Simulation summary

Ge2 Hf1 O8 Sn1 in I-4 was studied in GGA-PBEsol, where its volume equals 10.3 Å³ per atom.
Within PET-OMat-S (machine-learned potential), Al1 C1 Mo1 Ti1 in P-3m1 (+3% (0001) biaxial strain, out-of-plane dimension fixed) (remark: without LO-TO splitting) is found to have a highest zone-center phonon frequency of 605 cm⁻¹.
Al1 N1 in F-43m (-0.8% biaxial strain parallel to (001)) was studied in GGA-PBEsol, where its lowest optical phonon at the zone centre (negative if imaginary) equals 655.8 cm⁻¹ and its mean electronic relative permittivity equals 4.625. Measurements on unstrained Al1 N1 (zinc blende, F-43m) find an electronic permittivity of 4.2.
Within GGA-PBEsol, Ga1 O4 P1 in I-4 is found to have an elastic constant C33 of 54.24 GPa, an elastic constant C44 of 19.66 GPa, a Poisson's ratio (Hill average) of 0.194, a longitudinal speed of sound in a polycrystal of 4.067 km/s, a transverse speed of sound in a polycrystal of 2.506 km/s and an elastic Debye temperature of 333.6 K.
Within LDA, NaLiBi2O6 in R3 is found to have a volume of 12.4 Å³ per atom.
Within GGA-PBEsol, K2 O6 Sb1 Ta1 in P4/mmm is found to have a volume of 12.6 Å³ per atom.
Within GGA-PBEsol, orthorhombic SrZrO3 in Pnma ([010] axis strained uniaxially by +1.5%) is found to have a volume of 13.8 Å³ per atom. In experiments on unstrained SrZrO3 (Pnma), the volume is 13.79 Å³/atom (diffraction).
Within GGA-PBE, a 2D sheet of Te2 W1 (uniaxially strained by +3% along a shortest lattice vector) is found to have an ionization potential of 4.75 eV.